Calculated properties

SrNb$_2$V$_2$O$_{11}$ in Cm, #8
functional: TASK
calculated maximum gap around the Fermi energy: 3.210 eV
calculated ε(lowest unoccupied) − ε(highest occupied): 3.210 eV
experiment: band gap = 2.01 eV (powder, UV-vis diffuse reflectance)

Rb$_2$As$_2$SSe$_3$ in P1, #1
functional: HSE06
calculated maximum gap around the Fermi energy: 2.303 eV
calculated ε(lowest unoccupied) − ε(highest occupied): 2.303 eV

Bi$_4$Ta$_2$O$_{11}$ in P$\bar{1}$, #2, Ge-on-Bi substitution (site 3 of 4), 1 of 8 replaced
functional: ωB97X
remark: doubtful
calculated maximum gap around the Fermi energy: 6.853 eV

Sc$_2$Te$_3$ in Immm, #71
functional: HSE06
remark: doubtful
calculated maximum gap around the Fermi energy: 0.456 eV
calculated ε(lowest unoccupied) − ε(highest occupied): 0.456 eV

BaIn$_2$As$_2$ in P2/m, #10, Se-on-As substitution (site 2 of 4), 12.5% Se substitution
functional: HSE06
calculated maximum gap around the Fermi energy: 0.239 eV
calculated ε(lowest unoccupied) − ε(highest occupied): 0.000 eV

tetragonal SrHfO$_3$ in I4/mcm, #140
functional: DD-PBE0
calculated maximum gap around the Fermi energy: 6.436 eV
calculated ε(lowest unoccupied) − ε(highest occupied): 6.436 eV
experiment: SrHfO3 (cubic perovskite, Pm-3m): band gap = 6.1 eV

ferroelectric LiTaO$_3$, Ge-on-Li substitution, 1 of 8 replaced
functional: HSE06
calculated maximum gap around the Fermi energy: 3.109 eV
calculated ε(lowest unoccupied) − ε(highest occupied): 0.000 eV
experiment: undoped LiTaO3 (R3c): band gap = 4.8 eV

α-cristobalite GeO$_2$
functional: HISS
calculated maximum gap around the Fermi energy: 6.575 eV
calculated ε(lowest unoccupied) − ε(highest occupied): 6.575 eV
experiment: GeO2 (rutile, P42/mnm): band gap = 4.68 eV (10 K, optical absorption)

SnClI in Pnma, Br substituting for Cl, 1 in 8
functional: HSE06
calculated maximum gap around the Fermi energy: 3.085 eV
calculated ε(lowest unoccupied) − ε(highest occupied): 3.085 eV

K2ZnTe2 in C2/c, neutral K interstitial, 30-atom cell
functional: HSE06
calculated maximum gap around the Fermi energy: 2.644 eV
calculated ε(lowest unoccupied) − ε(highest occupied): 0.000 eV
experiment: undoped K2ZnTe2 (Ibam): band gap = 3.0 eV (powder, optical)

FeAsO$_4$ in P$\bar{1}$, #2
functional: RS-DDH
calculated maximum gap around the Fermi energy: 4.474 eV
calculated ε(lowest unoccupied) − ε(highest occupied): 4.474 eV
maximum site-projected spin moment: 4.057 μB
experiment: FeAsO4 (P21/c): ordered moment = 4.01 μB (for Fe, 4.2 K, time-of-flight neutron powder diffraction)

In$_5$Ga$_3$Te$_4$Se$_4$ in P3m1, #156, I-on-Se substitution (site 2 of 4), 1 of 12 replaced
functional: r²SCAN+D3(BJ)
calculated maximum gap around the Fermi energy: 0.506 eV
calculated ε(lowest unoccupied) − ε(highest occupied): 0.000 eV

Pb2SnSeTe2 in P1
functional: PBEsol
calculated maximum gap around the Fermi energy: 0.210 eV
calculated ε(lowest unoccupied) − ε(highest occupied): 0.210 eV

Au$_3$NbTe$_4$ in P$\bar{4}$3m, #215, Bi-on-Te substitution, 1 of 16 replaced
functional: HSE06
calculated maximum gap around the Fermi energy: 1.336 eV
calculated ε(lowest unoccupied) − ε(highest occupied): 0.000 eV

Pb7S3Se4 in C2/m
functional: TM
calculated maximum gap around the Fermi energy: 0.428 eV
calculated ε(lowest unoccupied) − ε(highest occupied): 0.428 eV

CaSiN2 in Pna21
functional: RS-DDH
calculated maximum gap around the Fermi energy: 5.351 eV
calculated ε(lowest unoccupied) − ε(highest occupied): 5.351 eV
experiment: CaSiN2 (Pbca): optical gap = 4.5 eV (at an unstated temperature, by diffuse reflectance)

Mg3BN3 in P63/mmc, Zr substituting for Mg (3-fold site), 1 in 18
functional: HSE06
remark: doubtful: the moment doesn't fit the electron count, so bands are partly filled on this k-mesh
calculated maximum gap around the Fermi energy: 1.449 eV
calculated ε(lowest unoccupied) − ε(highest occupied): 0.000 eV
net spin magnetization integrated over the cell: 1 μB
maximum site-projected spin moment: 0.326 μB

Ba$_3$SiO$_5$ in P$\bar{4}$3m, #215, neutral He interstitial, supercell size: 36 atoms
functional: SOGGA11-X
remark: doubtful: the cells may differ in a second way, such as a distortion that only some of them made, so their differences needn't come from the stated change
calculated maximum gap around the Fermi energy: 6.572 eV
calculated ε(lowest unoccupied) − ε(highest occupied): 6.572 eV

CuP$_2$ in P2$_1$/c, #14
functional: LDA
calculated maximum gap around the Fermi energy: 0.732 eV
calculated ε(lowest unoccupied) − ε(highest occupied): 0.732 eV
experiment: band gap = 1.55 eV (optical absorption edge at room temperature)

SrB$_2$F$_8$ in C2/m, #12, Si-on-B substitution, 1 of 8 replaced
functional: HSE06
calculated maximum gap around the Fermi energy: 5.625 eV
calculated ε(lowest unoccupied) − ε(highest occupied): 3.186 eV
net spin magnetization integrated over the cell: 1 μB
maximum site-projected spin moment: 0.159 μB

Cs$_2$VBr$_6$ in Fm$\bar{3}$m, #225, In-on-vanadium substitution, 1 of 4 replaced
functional: N12-SX
remark: doubtful
calculated maximum gap around the Fermi energy: 1.271 eV

OsClBr$_3$ in Cc, #9, Nb-on-Os substitution, 1 of 6 replaced
functional: HSE06
calculated maximum gap around the Fermi energy: 0.957 eV
calculated ε(lowest unoccupied) − ε(highest occupied): 0.957 eV
net spin magnetization integrated over the cell: 9 μB
maximum site-projected spin moment: 1.278 μB

Al$_2$SSe$_2$ in I4$_1$md, #109, As-on-S substitution, 1 of 6 replaced
functional: HSE06
calculated maximum gap around the Fermi energy: 1.726 eV
calculated ε(lowest unoccupied) − ε(highest occupied): 1.726 eV
net spin magnetization integrated over the cell: 1 μB
maximum site-projected spin moment: 0.431 μB

β-HgB$_4$O$_7$, neutral B monovacancy (site 2 of 2), supercell size: 48 atoms
functional: HSE06
remark: doubtful
calculated maximum gap around the Fermi energy: 1.148 eV
calculated ε(lowest unoccupied) − ε(highest occupied): 1.148 eV
net spin magnetization integrated over the cell: 1.003 μB
maximum site-projected spin moment: 0.640 μB

RaSr$_3$S$_4$ in Cmmm, #65
functional: GAM
calculated maximum gap around the Fermi energy: 2.673 eV
calculated ε(lowest unoccupied) − ε(highest occupied): 2.673 eV

ordered Mg$_{0.125}$Zn$_{0.875}$O in Cm, #8, neutral Zn monovacancy (site 3 of 7), supercell size: 32 atoms
functional: PBEsol
remark: doubtful: the moment doesn't fit the electron count, so bands are partly filled on this k-mesh
calculated maximum gap around the Fermi energy: 1.088 eV
calculated ε(lowest unoccupied) − ε(highest occupied): 0.000 eV

SrBi$_2$S$_4$ in R$\bar{3}$m, #166, Sb-on-Bi substitution, 1 of 8 replaced
functional: HSE06+D3(BJ)
calculated maximum gap around the Fermi energy: 1.677 eV
calculated ε(lowest unoccupied) − ε(highest occupied): 1.677 eV

NiGaAlO$_4$ in Imma, #74, In-on-Ga substitution, 1 of 4 replaced
functional: DSH
remark: not the ground state
calculated maximum gap around the Fermi energy: 4.774 eV
calculated ε(lowest unoccupied) − ε(highest occupied): 4.774 eV
net spin magnetization integrated over the cell: 8 μB
maximum site-projected spin moment: 1.790 μB

Mg$_2$Cd$_2$Se$_3$Te in C2, #5, Cu-on-Cd substitution, 12.5% Cu substitution
functional: r2SCAN
calculated maximum gap around the Fermi energy: 1.545 eV
calculated ε(lowest unoccupied) − ε(highest occupied): 0.124 eV

ilmenite-type ZnSnO$_3$, Te-on-Zn substitution, 1 of 8 replaced
functional: r2SCAN
calculated maximum gap around the Fermi energy: 1.259 eV
calculated ε(lowest unoccupied) − ε(highest occupied): 1.259 eV
experiment: undoped ZnSnO3 (R-3): band gap = 3.7 eV (powder, optical absorption)

Li$_2$VF$_6$ in P4$_2$/mnm, #136, Pb-on-Li substitution, 1 of 8 replaced
functional: WC
calculated maximum gap around the Fermi energy: 2.461 eV
calculated ε(lowest unoccupied) − ε(highest occupied): 0.000 eV

ordered CdS$_{0.6}$Te$_{0.4}$ in Cm, #8
functional: HSE06
calculated maximum gap around the Fermi energy: 1.321 eV
calculated ε(lowest unoccupied) − ε(highest occupied): 1.321 eV
experiment: CdS0.6Te0.4 (alloy): optical gap = 1.54 eV (film, direct allowed transition, Tauc plot)